Calculated properties

ReS4W in P-6m2 was studied in rev-vdW-DF2, where its net magnetic moment μ equals 0.1 Bohr magnetons per atom. Al3CuPtRh3 in P4mm was studied in GGA-PBE, where its average DOS within approximately ±0.2 eV of the Fermi level equals 0.238 states/eV per atom. Ag14Mn2O9 in P3 was studied in PBE+U, where its cell length a equals 7.336 Å and its lattice constant c equals 8.782 Å. Within r²SCAN, elpasolite Rb2NaAlF6 in Fm-3m is found to have a density of 3.948 g/cm³, an average nearest-neighbor distance ⟨d_NN⟩ of 2.094 Å, a cell length a of 8.260 Å and an average distance from the Rb site to its 12 nearest neighbors of 2.930 Å. Experiment gives it a = 8.309 Å (single crystal, single-crystal X-ray diffraction). Al2As7GaIn4 in R3m was studied in GGA-PBE, where its density equals 4.868 g/cm³, its average nearest-neighbor distance ⟨d_NN⟩ equals 2.559 Å, its cell length a equals 4.238 Å, its lattice constant c equals 72.84 Å and its average distance from the As site to its 4 nearest neighbors equals 2.599 Å. Co3PdSi4 in R3 was studied in PET-OMat-S (machine-learned potential), where its bulk modulus K equals 199 GPa. Al4NbSb4Sc2V in C222 (biaxial ε_∥ = -0.8%, (010) plane) was studied in MACE-MPA-0 (machine-learned potential), where its volume equals 19 A^3/atom. Within PBE+D3(BJ), rhombohedral molybdenum disulfide (biaxial ε_∥ = -1%, (0001) plane) is found to have an electron effective mass m* of 0.57 m₀. Experimentally, MoS2 (P63/mmc) has an electron mass of 0.85 m_e (approximate, electron-doped surface layer, density of order 1e13 cm-2, ARPES). Within r²SCAN, Cl2CuLi in R-3m (pressurized to 9 GPa) (remark: doubtful) is found to have an electron effective mass m* of 0.43 m₀. Within GGA-PBE, TiWC in P3m1 is found to have a volume of 13 A^3/atom. Cd2SSeTe2Zn2 in P3m1 was studied in GLLB-SC, where its electron effective mass m* equals 0.13 m₀. ZrGeO4 (zirconium germanate) in Cmmm was studied in GW (G0W0 from PBE), where its calculated minimum vertical band gap equals 2.761 eV.